Simulation summary

Ti2ClF5 (Cm, monoclinic); r²SCAN+U; net magnetic moment: 0.00 μB per atom
In6Rh7Er4 (Im-3m, cubic); PBE (remark: 4f moments left out); net magnetic moment: 0.00 μB per atom
Fe2Na4K3S6 (C2/m, monoclinic); r2SCAN; net magnetic moment: 0.00 μB per atom
GdAl2 (Fd-3m); r2SCAN; net magnetic moment: 2.52 μB per atom [lab value: saturation moment per atom = 2.37 μB]
SnMg3I4 (P21/m, monoclinic); r²SCAN+rVV10; net magnetic moment: 0.00 μB per atom
Ga5Mn2 (P4/mbm, tetragonal); PBE; net magnetic moment: 0.63 μB per atom [lab value: saturation moment per atom = 0.3871 μB (magnetisation measurement)]
Li9Sm2Tl5 (C2); r2SCAN (remark: 4f moments left out); net magnetic moment: 0.00 μB per atom
Cs3NiO6 (P1, triclinic); r²SCAN+U; net magnetic moment: 0.30 μB per atom
Ge (P6/mmm); PBE; net magnetic moment: 0.00 μB per atom
AlGe2 (P42/ncm, tetragonal); r2SCAN; net magnetic moment: 0.00 μB per atom
β-TeO2; r2SCAN; net magnetic moment: 0.00 μB per atom
Mn3YCa3O9 (P1, triclinic); r²SCAN+U; net magnetic moment: 0.75 μB per atom
CdCuBS3 (Cc, monoclinic); HSEsol; net magnetic moment: 0.00 μB per atom
TiLi2O3 (C2/c, monoclinic); PBE; net magnetic moment: 0.00 μB per atom
RbAlGe2O6 (C2/m); r²SCAN+rVV10; net magnetic moment: 0.00 μB per atom
TlNO2 (Amm2, orthorhombic); r2SCAN; net magnetic moment: 0.00 μB per atom
CsAuSc2S4 (P-3m1); r2SCAN; net magnetic moment: 0.00 μB per atom
SnScYI2 (P2/m, monoclinic); r2SCAN; net magnetic moment: 0.00 μB per atom
Zr2ScLiO6 (Pmn21, orthorhombic); r2SCAN; net magnetic moment: 0.00 μB per atom
InNa5S4 (P21/m, monoclinic); r2SCAN; net magnetic moment: 0.00 μB per atom
FeBi2NaS5 (Cccm, orthorhombic); r2SCAN; net magnetic moment: 0.00 μB per atom
Al2EuTe4 (I422, tetragonal); PBE; net magnetic moment: 0.00 μB per atom
Ni3AsO6 (P1, triclinic); r²SCAN+U; net magnetic moment: 0.00 μB per atom
AuTl5S2 (I4/mcm); r2SCAN; net magnetic moment: 0.00 μB per atom
TlF-I; optB86b-vdW; net magnetic moment: 0.00 μB per atom
Ta2Lu4O11 (Cm, monoclinic); r2SCAN; net magnetic moment: 0.00 μB per atom
CdSi4P4Cl2 (P63mc, hexagonal); r²SCAN+rVV10; net magnetic moment: 0.00 μB per atom
Ag4Cl5F3 (Pm, monoclinic); r2SCAN (remark: the magnetic order is undecided); net magnetic moment: 0.29 μB per atom
Ni2YLaC4 (Amm2, orthorhombic); r2SCAN; net magnetic moment: 0.00 μB per atom
Ti2ZrCl6 (P-31m, trigonal); r²SCAN+rVV10; net magnetic moment: 0.00 μB per atom
HfOBr2 (P63/mmc, hexagonal); r²SCAN+rVV10; net magnetic moment: 0.00 μB per atom
Th3N4 (R-3m, rhombohedral); r2SCAN; net magnetic moment: 0.00 μB per atom